## tetragonal CsKF$_2$ (P4/mmm)
GGA-PBE results
cell volume per atom: 25 Å3/atom

## PbHfSi3O9 (P-6c2)
r²SCAN results
cell volume per atom: 14 Å3/atom

## trigonal HfZrCN (P3m1)
GGA-PBE results
cell volume per atom: 12 Å3/atom

## rhombohedral BaTiO3 (R3m)
PET-MAD-S 1.6 (machine-learned potential) results
cell volume per atom: 13 Å3/atom
experiment: volume 12.83 Å³/atom (diffraction)

## orthorhombic tungsten ditelluride (Pmn2$_1$)
PBE+D3(BJ) results
cell volume per atom: 25 Å3/atom

## B2 PdMn (Pm-3m)
GGA-PBEsol results
cell volume per atom: 14 Å3/atom
experiment: volume 15.63 Å³/atom (diffraction)

## CuAgAs2S2 (Pmn2_1)
GGA-PBEsol results
cell volume per atom: 21 Å3/atom

## CrW3 (Fm-3m)
GGA-PBE results
cell volume per atom: 15 Å3/atom

## orthorhombic Be$_2$Zn$_2$Se$_3$Te (Pmm2)
SevenNet-l3i5 (machine-learned potential) results
cell volume per atom: 22 Å3/atom

## AgAl3 (C2/m)
PET-OMat-S (machine-learned potential) results
cell volume per atom: 17 Å3/atom

## rocksalt lead telluride (Fm-3m)
MACE-MPA-0 (machine-learned potential) results
cell volume per atom: 35 Å3/atom
experiment: volume 33.90 Å³/atom (diffraction)

## tetragonal RhCoAl$_2$ (P4/mmm)
GGA-PBE results
cell volume per atom: 13 Å3/atom